1. Zr₂C₃ (Cmcm, no. 63): vdW-DF3-opt1 (remark: doubtful: it includes the strain energy of another functional's geometry) energy of formation -0.18 eV/atom
2. LaTaN₂O (Fmmm, no. 69), initial structure: Fmmm: DFT-r2SCAN energy of formation -2.25 eV/atom
3. ordered Mg₀.₂₅Zn₀.₇₅Se₀.₅Te₀.₅ (Cmmm, no. 65): optB88-vdW (remark: doubtful: it includes the strain energy of another functional's geometry) energy of formation -0.43 eV/atom
4. La₁₂CoAuIn₄ (P6̄2m, no. 189): DFT-r2SCAN energy of formation -0.42 eV/atom
5. ordered Hf₀.₅Ti₀.₅SnS₄ (C2/m, no. 12): LAK (remark: doubtful: it includes the strain energy of another functional's geometry) energy of formation -1.04 eV/atom
6. Ni2Cu3Pt3Al2 (Pm): TM (remark: doubtful: it includes the strain energy of another functional's geometry) energy of formation -0.21 eV/atom
7. VSiGe (P3₁12, no. 151): DFT-r2SCAN (remark: doubtful: it includes the strain energy of another functional's geometry) energy of formation -0.26 eV/atom
8. C₄H₆Te₄ (P2₁/c, no. 14): rVV10 energy of formation 0.19 eV/atom
9. CsCl-type UAs: MACE-MPA-0 (machine-learned potential) energy of formation -0.56 eV/atom; vs measured: UAs (Fm-3m): formation enthalpy -234.3 kJ/mol (298.15 K, National Bureau of Standards selected thermochemical value)
10. CdHg2S3 (Cc): MS2 (remark: doubtful: it includes the strain energy of another functional's geometry) energy of formation -0.33 eV/atom
11. C₃Br₃N₃ (C2/c, no. 15): DFT (LDA) (remark: doubtful: it includes the strain energy of another functional's geometry) energy of formation -0.05 eV/atom; vs measured: CNBr (Pmmn): formation enthalpy 33.58 kcal/mol (298 K)
12. Sr₃Bi₂O₄Te₂ (R3̄m, no. 166): MACE-MPA-0+D3(BJ) (machine-learned potential) energy of formation -1.80 eV/atom
13. LiCrTe2 (P-3m1): DFT-PBEsol energy of formation -0.48 eV/atom
14. Cd₈Ge (I4/mmm, no. 139): r2SCAN+rVV10+SOC energy of formation 0.08 eV/atom
15. ordered W₀.₇₅Mo₀.₂₅Se₁.₅Te₀.₅ (Pmm2, no. 25): rev-vdW-DF2 energy of formation -0.45 eV/atom
16. W₂Pt₂AgAu (Imma, no. 74): MACE-MPA-0 (machine-learned potential) energy of formation -0.13 eV/atom
17. ordered Sn₀.₅Si₁.₅GeC (P4̄m2, no. 115): RPA@r2SCAN energy of formation 0.14 eV/atom
18. KNaBeGeCl₆ (R3, no. 146): DFT-PBEsol energy of formation -1.45 eV/atom
19. PdCoSn₆ (R3̄, no. 148): DFT-r2SCAN energy of formation 0.06 eV/atom
20. W₃Se₂Te₄ (P6̄m2, no. 187): r2SCAN+rVV10 energy of formation -0.21 eV/atom
21. Ca₂Pd₂Zn (Immm, no. 71): AM05 (remark: doubtful: it includes the strain energy of another functional's geometry) energy of formation -0.62 eV/atom
22. V₃WNi₃Si₅ (R3m, no. 160): DFT-PBEsol energy of formation -0.15 eV/atom
23. PbMg₂O₃ (Immm, no. 71): MACE-MPA-0 (machine-learned potential) energy of formation -2.15 eV/atom
24. Pb3Cd2Se5 (R-3m): mBEEF (remark: doubtful: it includes the strain energy of another functional's geometry) energy of formation -0.51 eV/atom
25. Nb3NiO8 (Cm): r2SCAN+rVV10 energy of formation -2.58 eV/atom
26. Nb2CoRu3 (Cmmm): DFT (LDA) (remark: doubtful: it includes the strain energy of another functional's geometry) energy of formation -0.18 eV/atom
27. HgMg₂S₂Se (R3m, no. 160): RPA@r2SCAN energy of formation -1.21 eV/atom
28. RuCo₆Ni₂ (Immm, no. 71): GAM (remark: doubtful: it includes the strain energy of another functional's geometry) energy of formation 0.08 eV/atom
29. Mg₂BeCd₃Se₆ (P3m1, no. 156): PET-OMat-S (machine-learned potential) energy of formation -0.80 eV/atom
30. Hf4C2GeZn (P-6m2): DFT-HSE06 energy of formation -0.77 eV/atom
31. Zr₂IrNi (Amm2, no. 38): DFT-PBEsol energy of formation -0.68 eV/atom
32. BaW₂O₆ (P3̄1m, no. 162): DFT-r2SCAN energy of formation -2.43 eV/atom